Calculated properties

formula & symmetry & case & functional & mean atomic volume [Å^3/atom] & measured \\
\hline
AgNbO$_3$ & Pm-3m & - & LDA & 12.1 & AgNbO3 (Pbcm): volume 12.15 Å³/atom (292 K, diffraction) \\
LaInO$_3$ & R-3c & +2% uniaxial strain along [0001] & PBEsol & 14.1 & unstrained LaInO3 (Pnma): volume 13.97 Å³/atom (295 K, diffraction) \\
Cd7HgSe8 & Cm & - & Stillinger-Weber (force field) & 27.7 & - \\
monoclinic LaTaO$_4$ & P2$_1$/c & -1.5% uniaxial strain along [100] & PBEsol & 13.3 & unstrained LaTaO4 (P21/c): volume 13.58 Å³/atom (diffraction) \\
WMoNbO$_9$ & P4mm & - & PBEsol & 14.2 & - \\
ferroelectric LiTaO$_3$ & R3c & -2.4% biaxial strain in the (11-20) plane & PBEsol & 10.2 & unstrained LiTaO3 (R3c): volume 10.57 Å³/atom (293 K, diffraction) \\
face-centered cubic Ir & - & - & TPSS & 14.3 & volume 14.15 Å³/atom (diffraction) \\
IrCo3GeSi3 & R3 & at 3 GPa & PBEsol & 11.5 & - \\
ZrO$_2$ & P4$_2$/nmc & +1.5% biaxial strain in the (110) plane & PET-OMat-S (machine-learned potential) & 11.8 & unstrained ZrO2 (P42/nmc): volume 11.16 Å³/atom (diffraction) \\
AuCuO & Cmme & at 3 GPa & LDA & 14.0 & - \\
CaGa4O7 & C2/c & +1% biaxial strain in the (001) plane & PET-OMAD-S+D3(BJ) (machine-learned potential) & 13.4 & unstrained CaGa4O7 (C2/c): volume 13.36 Å³/atom (diffraction) \\
cubic spinel Zn$_2$GeO$_4$ & - & - & rigid-ion Morse (force field) & 10.0 & Zn2GeO4 (R-3): volume 13.41 Å³/atom (diffraction) \\
InAlO$_3$ & R3 & +0.75% biaxial strain in the (0001) plane & MACE-MPA-0 (machine-learned potential) & 11.3 & - \\
Al$_4$P$_3$As & Cm & - & GFN1-xTB (tight binding) & 21.4 & - \\
Si$_3$Ge$_5$ & P-43m & - & r2SCAN & 21.7 & - \\
Ca$_3$CdO$_4$ & Cmmm & - & PBEsol & 13.4 & - \\
Hf$_2$GeNbO$_8$ & Pmm2 & - & PBEsol & 10.6 & - \\
sphalerite ZnTe & - & - & Stillinger-Weber (force field) & 28.4 & volume 28.08 Å³/atom (diffraction) \\
Au$_2$PbP$_2$ & Cmcm & -0.75% biaxial strain in the (010) plane & PBE & 21.4 & unstrained Au2PbP2 (Cmcm): volume 20.64 Å³/atom (diffraction) \\
HfZrTiSe6 & P3m1 & - & rev-vdW-DF2 & 23.8 & - \\
theta-TaN & P-6m2 & -2.4% biaxial strain in the (0001) plane & PBE & 10.5 & unstrained TaN (P-6m2): volume 10.78 Å³/atom (diffraction) \\
Ge5C & I-4m2 & - & PBE & 19.7 & - \\
HfZr$_2$Ti$_2$N$_5$ & R3m & +1.6% biaxial strain in the (0001) plane & PBEsol & 10.9 & - \\
B$_2$NP & Cmm2 & at 4.5 GPa & PBE+D3(BJ) & 11.2 & - \\
Zn$_2$SeTe & Pm & Pm order with 56% unlike pairs & Stillinger-Weber (force field) & 25.6 & - \\
SnGe$_3$ & P-4m2 & +1% biaxial strain in the (110) plane & r2SCAN & 26.1 & - \\
InP & P4/mmm & - & vdW-DF-C09 & 21.7 & InP (F-43m): volume 25.03 Å³/atom (diffraction) \\
Cu$_2$ZnSnS$_4$ & I-4 & - & PBEsol & 19.4 & volume 20.02 Å³/atom (293 K, diffraction) \\
FeCuZn$_4$ & P6/mmm & - & SevenNet-0 (machine-learned potential) & 13.5 & - \\
CsGeI$_2$Br & Pmmm & +0.8% biaxial strain in the (001) plane & SevenNet-0 (machine-learned potential) & 41.0 & - \\
MnPtSb & P4$_2$/mmc & - & r2SCAN & 20.5 & MnPtSb (F-43m): volume 19.86 Å³/atom (diffraction) \\
GaBP2 & P3m1 & -1.6% biaxial strain in the (0001) plane & PBE+D3(BJ) & 15.4 & - \\